Computed values

We ran r2SCAN meta-GGA on orthorhombic YNiGe3 (Cmmm, No. 65) and found that its bulk modulus is 107 GPa. We ran r2SCAN+U on monoclinic Fe4CrO8 (C2/m, No. 12) and found that its largest atomic moment is 3.92 μB, its magnetisation is 0.16 T and its lead of parallel spins over the best other order is -212 meV per magnetic atom. We ran r2SCAN+rVV10 on tetragonal UNS (P4/nmm, No. 129) and found that its density is 10.01 g/cm³, its energy above competing phases is -52 meV/atom, its cohesive energy is 6.38 eV/atom and its states at Fermi level is 0.69 per eV per atom. When NiAs-type ScTe (P6_3/mmc, No. 194) is calculated with DFT (PBE), the net magnetic moment is 0.00 μB/atom. We ran r2SCAN meta-GGA on CsKSn2 (P42/n) and found that its formation energy is -0.20 eV/atom. When SrSiF6 (R-3) is calculated with DFT (PBE), the formation energy is -3.50 eV/atom. We ran r2SCAN+D4 on monoclinic PtBrCl (Cm, No. 8) and found that its volume is 25.4 Å³/atom. We ran r2SCAN meta-GGA on trigonal BNTe3 (P321, No. 150) and found that its formation energy is -0.49 eV/atom. We ran DFT (PBE) on FeOCl-type TiOCl and found that its formation energy is -2.33 eV/atom. When it is measured, the formation enthalpy is -761.5 kJ/mol (FeOCl type, 298 K). When KFe2As2 (I4/mmm) is calculated with r2SCAN meta-GGA, the density is 4.62 g/cm³, the energy above competing phases is -83 meV/atom and the cohesive energy is 3.58 eV/atom. When rhombohedral Ca3BiS3I3 (R-3m, No. 166) is calculated with r2SCAN+rVV10, the density is 4.40 g/cm³, the energy above competing phases is 53 meV/atom and the cohesive energy is 3.92 eV/atom. We ran r2SCAN meta-GGA on Ca5CdSn3 (R-3m) and found that its volume is 30.7 Å³/atom. When RbCo2TeO6 (C2) is calculated with r2SCAN+rVV10, the volume is 15.2 Å³/atom. When CsCl-type FeSi is calculated with DFT (PBE), the volume is 10.5 Å³/atom. We ran DFT (PBE) on tetragonal BaPtGe (I4_1md, No. 109) and found that its formation energy is -0.80 eV/atom. When rhombohedral Y3Rh2As2 (R-3m, No. 166) is calculated with DFT (PBE), the net magnetic moment is 0.10 μB/atom. We ran HSE06+D3 on hexagonal WS2 (P6_3/mmc, No. 194) and found that its formation energy is -0.91 eV/atom. In the lab, it shows a formation enthalpy of -259.4 kJ/mol (C7, 298.15 K). We ran r2SCAN meta-GGA on hexagonal GdAuSi (P-6m2, No. 187) and found that its formation energy is -0.87 eV/atom. We ran r2SCAN meta-GGA on orthorhombic LuNiGe2 (Cmcm, No. 63) and found that its calculated band gap is 0.00 eV. When NaSi2O4(OH) (P1) is calculated with r2SCAN meta-GGA, the calculated band gap is 5.08 eV. When tetragonal MgV2O6 (I4/mmm, No. 139) is calculated with r2SCAN meta-GGA, the volume is 27.5 Å³/atom. Experimentally, MgV2O6 (C2/m) has a volume of 11.28 Å³/atom (diffraction). We ran HSE06 hybrid DFT on trigonal RbHo(SO4)2 (P-3m1, No. 164) (remark: 4f levels left out) and found that its calculated least direct gap is 7.43 eV. When cubic Y12Ni6In (Im-3, No. 204) is calculated with r2SCAN meta-GGA, the largest atomic moment is 0.09 μB, the magnetisation is 0.05 T, the size of the spin polarisation at Fermi level is 6 % and the lead of parallel spins over the best other order is 5.7 meV per magnetic atom. We ran HSE06 hybrid DFT on rhombohedral VSbO3 (R-3, No. 148) and found that its calculated band gap is 2.54 eV. When monoclinic Ca2Y2BeN4 (C2/m, No. 12) is calculated with r2SCAN meta-GGA, the volume is 14.7 Å³/atom. When tetragonal LiMnTe2 (I-42d, No. 122) (double counting: fixed, kelvin: 600) is calculated with PBEsol+DMFT at 600 K with a fixed double counting, the magnetic ions' share of the states at the poorer edge of the gap by DMFT, taken as 0 if there is no gap or a wide band sets it is 0.0 %. When tetragonal ThNCl (P4/nmm, No. 129) is calculated with r2SCAN+D4, the density is 8.07 g/cm³ and the energy above competing phases is -323 meV/atom. We ran r2SCAN meta-GGA on LiPtCrO4 (Imma) and found that its volume is 10.7 Å³/atom. When tetragonal CrVO4 (P-42_1m, No. 113) is calculated with PBE+U, the largest atomic moment is 2.36 μB, the magnetisation is 0.58 T and the lead of parallel spins over the best other order is 13 meV per magnetic atom. In experiments on CrVO4 (Cmcm), the ordered moment is 2.1 μB (powder, for Cr, 4.2 K, low-resolution neutron diffraction). When hexagonal YPt2B (P6_222, No. 180) is calculated with r2SCAN meta-GGA, the density is 12.50 g/cm³, the energy above competing phases is -83 meV/atom, the cohesive energy is 6.52 eV/atom and the states at Fermi level is 0.20 per eV per atom. We ran r2SCAN+rVV10 on rhombohedral CsRuBr6 (R-3m, No. 166) and found that its density is 4.28 g/cm³, its energy above competing phases is 63 meV/atom and its cohesive energy is 2.77 eV/atom. When tetragonal GdAu2Si2 (I4/mmm, No. 139) is calculated with r2SCAN meta-GGA, the bulk modulus is 125 GPa.